{"compound": "NbS₄V", "space_group": "Pmmn", "method": "r²SCAN+rVV10", "mean atomic volume [Å3/atom]": 18.6}
{"compound": "Ba₂BiGaO₆", "space_group": "Fm-3m", "method": "r2SCAN", "mean atomic volume [Å3/atom]": 13.9}
{"compound": "BeN₂Sn₂", "space_group": "P-4m2", "method": "r²SCAN+rVV10", "mean atomic volume [Å3/atom]": 14.5}
{"compound": "BaO₆STe", "space_group": "P-42₁m", "method": "r2SCAN", "mean atomic volume [Å3/atom]": 16.9}
{"compound": "CuTiO₃ (copper(II) titanate)", "space_group": "Cc", "method": "r²SCAN+U", "mean atomic volume [Å3/atom]": 10.3}
{"compound": "ordered Cs₀.₇₅Na₀.₂₅Fe₃O₅", "space_group": "Fm-3", "method": "r²SCAN+U", "mean atomic volume [Å3/atom]": 16.4}
{"compound": "CuHf₂Si₃", "space_group": "Cmcm", "method": "r2SCAN", "mean atomic volume [Å3/atom]": 15.6}
{"compound": "O₄TaTi", "space_group": "P-1", "method": "r²SCAN+U", "mean atomic volume [Å3/atom]": 13.2}
{"compound": "GeIn₂PdTe₅", "space_group": "P2₁/m", "method": "r²SCAN+rVV10", "mean atomic volume [Å3/atom]": 30.1}
{"compound": "Lu₂O₅Zr", "space_group": "C2/c", "method": "r2SCAN", "mean atomic volume [Å3/atom]": 13.7}
{"compound": "CuGaP₃Si", "space_group": "Pnnm", "system": "nonmagnetic calculation", "method": "r²SCAN+rVV10", "mean atomic volume [Å3/atom]": 18.3}
{"compound": "Al₄CoFe₂Ni₅", "space_group": "P-3m1", "method": "r2SCAN", "mean atomic volume [Å3/atom]": 11.7}
{"compound": "Ag₃As₂K₃", "space_group": "R-3m", "experiment": "volume = 27.64 Å³/atom (diffraction)", "method": "r²SCAN+rVV10", "mean atomic volume [Å3/atom]": 26.9}
{"compound": "Ag₂CrSi", "space_group": "F-43m", "method": "r2SCAN", "mean atomic volume [Å3/atom]": 16.0}
{"compound": "BeGeLi₂O₄", "space_group": "Pc", "method": "r²SCAN+rVV10", "mean atomic volume [Å3/atom]": 9.2}
{"compound": "Nd₂Pd₃Sb₄", "space_group": "P2₁/m", "method": "r²SCAN+rVV10", "mean atomic volume [Å3/atom]": 23.1}